Simulation summary

m-HfO2 was studied in HSE03, where its calculated smallest direct gap equals 5.492 eV. In experiments on HfO2 (P21/c), the smallest direct gap is 5.61 eV (monoclinic, powder, 300 K, diffuse reflectance).
Within GW (G0W0 from PBE), tetragonal AlInP2 (space group P-4m2, no. 115) (biaxial ε_∥ = +1%, (001) plane) is found to have a calculated smallest direct gap of 2.236 eV. Measurements on Al0.5In0.5P (alloy, F-43m) find a smallest direct gap of 2.69 eV (film, 5 K).
monoclinic SnGe3Se4 (space group Pm, no. 6) was studied in PBE, where its calculated smallest direct gap equals 0.818 eV.
Within PBE, monoclinic AlAgAs2P2 (space group C2, no. 5) is found to have a calculated smallest direct gap of 1.203 eV.
4H-Ge was studied in r2SCAN, where its calculated smallest direct gap equals 0.274 eV.
Within revTPSS, tetragonal BiNaF2Cl2 (space group P4mm, no. 99) is found to have a calculated smallest direct gap of 2.890 eV.
Within GFN1-xTB (tight binding), orthorhombic AlB3N4 (space group Imm2, no. 44) (at a pressure of 8 GPa) is found to have a calculated smallest direct gap of 1.048 eV.
rhombohedral PbCsCl3 (space group R3m, no. 160) (biaxial ε_∥ = +0.5%, (0001) plane) was studied in HSE06@PBE, where its calculated smallest direct gap equals 2.474 eV.